DFT results

With DFT-PBE, we obtain for Ba2TiMoO6 (P4/mmm) (-3.6% uniaxial strain along [110]) a density of states within about 0.2 eV of the Fermi energy of 0.228 states/eV per atom, an energy difference ΔE with respect to the unstrained lattice of 14.89 meV per atom and a longitudinal stress in uniaxial tension (+) or compression (−) of -10.13 GPa. Calculations on ordered Mg$_{0.5}$Zn$_{0.5}$WO$_{4}$ (P2) (+0.5% uniaxial deformation along [001]) with DFT-PBEsol yield a lattice parameter a of 4.675 angstrom, a b of 5.690 angstrom, a length of lattice vector c of 4.955 angstrom, a ρ of 7.375 g/cm3, a ⟨d$_{NN}$⟩ of 1.882 angstrom and a minimum first-shell distance around Mg of 2.068 angstrom. Calculations on ZrSi$_{2}$O$_{6}$ (C2) (+2.4% uniaxial deformation along [010]) with PET-MAD-S 1.6 (machine-learned potential) yield an atomic volume of 16 Å^3/atom. Calculations on hexagonal zinc telluride (P6$_{3}$mc) with PBEsol0 yield a calculated direct gap E$_{g}$,dir of 3.026 eV. In the lab, ZnTe (P63mc) shows a band gap of 2.3 eV (nanostructure, micro-photoluminescence of single nanowires at room temperature). Calculations on rutile vanadium dioxide (P4$_{2}$/mnm) (-2.4% uniaxial deformation along [001]) with DFT (LDA) yield a calculated E$_{gap}$ of 0.0 eV. Experimentally, unstrained VO2 (monoclinic M1, P21/c) has a band gap of 0.6 eV. With DFT-PBE, we obtain for In2GaPAs2 (Imm2) (+1.5% biaxial strain in the (100) plane, other dimensions held) an energy difference ΔE with respect to the unstrained lattice of 4.718 meV per atom and an average of the two in-plane principal stresses (tension taken as positive) of 1.898 GPa. With LDA (VWN), we obtain for NaLi$_{2}$F$_{3}$ (P-3m1) (remark: doubtful: it includes the strain energy of another functional's geometry) a configurational energy (P2/m ordering taken as zero) of -25.41 meV per atom. With DFT (LDA), we obtain for SnGe3Se2Te2 (Pm) a compression modulus of 33 GPa. Calculations on a two-dimensional (2D) nanosheet of Cr$_{2}$PbGeI$_{2}$ (+0.5% in-plane biaxial strain) with DFT-PBE yield a magnetization M of 1.4 μB/atom. With GW (G0W0@PBE), we obtain for zinc blende gallium nitride a calculated direct gap E$_{g}$,dir of 2.770 eV. In experiments on it, the band gap is 3.23 eV (cubic, 300 K). With DFT-PBEsol, we obtain for Ba$_{2}$ZrPbO$_{6}$ (Fm-3m) ((111) in-plane biaxial strain of -2%) an energy difference ΔE with respect to the unstrained lattice of 10.36 meV per atom and an average of the two in-plane principal stresses (tension taken as positive) of -5.356 GPa. With GFN1-xTB (tight binding), we obtain for ordered NbW$_{0.5}$Mo$_{0.5}$Se$_{4}$ (Imm2) ((010) in-plane biaxial strain of +2%) a calculated E$_{gap}$ of 0.0 eV.